Simulation summary

Task: estimate the r²SCAN result for the (11-20) surface of KRhSe2 [R-3m] (3.9 Å film).
Answer: E_surf 0.54 J/m^2

Task: estimate the BEEF-vdW result for CuAu-type NiPt.
Answer: density of states within about 0.4 eV of the Fermi energy 1.423 states/eV per atom, degree of spin polarisation around EF -37.04 % and maximum local spin moment 0.701 μB
As measured, Ni0.5Pt0.5 (alloy, Fm-3m) has an ordered moment of 0.28 μB (for Ni, magnetic diffuse neutron scattering).